Calculated properties

S1 Zn1 (P63mc, hexagonal), at p = 2.5 GPa by SevenNet-0 (machine-learned potential) → cell volume per atom 19.6 Å3/atom; vs experimental value: S1 Zn1 (8-layer polytype, P63mc) at ambient pressure: volume 19.71 Å³/atom (diffraction)
Ca3 O4 Sr1 (Pm-3m, cubic) by PBEsol+D3(BJ) (remark: without LO-TO splitting) → maximum zone-center phonon frequency (no LO-TO splitting) 409 cm^-1
Ca2 N2 Sr1 (P-3m1, trigonal) by DFT (PBEsol) → stiffness matrix element C13 52.70 GPa, stiffness matrix element C33 74.39 GPa, stiffness matrix element C44 49.40 GPa, ν (Hill average) 0.308, longitudinal sound speed in the polycrystalline material 5.521 km/s, polycrystalline transverse sound velocity 2.906 km/s
Ag1 Au2 Mg2 Y2 Zn1 (P-4m2, tetragonal), constrained to the Mg2Sc2Au2AgZn lattice by rVV10 → mean density of states in a window of roughly ±0.2 eV centred on EF 0.569 states/eV per atom
Ca1 Co1 H1 P1 (R-3m, rhombohedral) by SevenNet-l3i5 (machine-learned potential) → lowest optical phonon frequency at Γ (imaginary shown as negative) 83.66 cm^-1
O6 Pt1 Sr2 Ti1 (I4/m, tetragonal) by DFT (PBEsol) → formation energy per atom -2.44 eV/atom
MgAuO2 (C2/m) by DFT (LDA) → theoretical energy gap 0.67 eV
Al2 Ga1 Zr1 (I4/mmm, tetragonal), at p = 5 GPa by rVV10 → mean density of states in a window of roughly ±0.2 eV centred on EF 0.309 states/eV per atom, average electron speed at the Fermi level 6.672 10⁵ m/s
Ge1 Si5 Sn2 (Pm, monoclinic) by GFN1-xTB (tight binding) → cell volume per atom 24.5 Å3/atom
Ge4 N8 Si1 Sn1 (R3m, rhombohedral) by DFT (PBEsol) → compression modulus 231 GPa
B1 Co1 (P63/mmc, hexagonal), constrained to the IrB lattice by PBEsol+DMFT → highest long-lived on-site d-electron moment in the paramagnetic (PM) phase 0.192 μB, largest instantaneous d-shell moment m_inst 1.500 μB, quasiparticle mass renormalization 1.440
BaCd3Te4 (P4/mmm) by DFT (PBEsol) → cell volume per atom 31.4 Å3/atom
Cu3 Nb1 Ti4 (P4/mmm, tetragonal) by hybrid DFT (HSE06) (remark: doubtful) → cell volume per atom 15.4 Å3/atom
Ba2 F2 O1 Se2 Zn2 (I4/mmm, tetragonal) by SevenNet-l3i5 (machine-learned potential) → lowest optical phonon frequency at Γ (imaginary shown as negative) -37.26 cm^-1
Ge1 O8 Pb2 Si1 (C2/m, monoclinic) by DFT (PBEsol) → cell volume per atom 11.2 Å3/atom
Ge1 Pb1 Zr4 (Imma, orthorhombic) by HISS → cell volume per atom 21.8 Å3/atom
Al3 La3 Si2 Zn1 (P-62m, hexagonal) by PBEsol+SOC → mean density of states in a window of roughly ±0.2 eV centred on EF 0.392 states/eV per atom
Ga2 Sc1 Y1 Zn2 (P-3m1, trigonal) by PET-OMAD-S (machine-learned potential) → cell volume per atom 18.1 Å3/atom
MgCdHg2Te4 (I-42m) by PET-OMAD-S (machine-learned potential) → GH 9.47 GPa, isotropic Young's modulus in the Voigt–Reuss–Hill (VRH) scheme 26.20 GPa, stiffness matrix element C11 43.68 GPa, stiffness matrix element C12 34.36 GPa, stiffness matrix element C13 33.98 GPa, stiffness matrix element C33 44.03 GPa
Cs2 H4 Pd1 (P42/mnm, tetragonal), ε_[001] = +3.6%, uniaxial by PET-OMAD-S (machine-learned potential) → E(ε) − E(0) 1.225 meV/atom, uniaxial normal stress (compression negative) 0.434 GPa
Ge1 Ta1 Ti1 (I4/mmm, tetragonal) by hybrid DFT (HSE06) → lowest optical phonon frequency at Γ (imaginary shown as negative) 76.75 cm^-1
Al1 Au1 Ca1 Si2 (I-4m2, tetragonal) by hybrid DFT (HSE06) → lowest optical phonon frequency at Γ (imaginary shown as negative) -134.2 cm^-1
Pb2F2ClBr (P4mm) by DFT (PBEsol) → conduction-band effective mass 0.40 m_e
Sn2 Y1 Zn1 (P4/nmm, tetragonal), biaxially strained by +1% in the (001) plane by hybrid DFT (HSE06) → mean density of states in a window of roughly ±0.2 eV centred on EF 0.353 states/eV per atom, E(ε) − E(0) 1.307 meV/atom, ⟨σ∥⟩ (tension positive) 1.222 GPa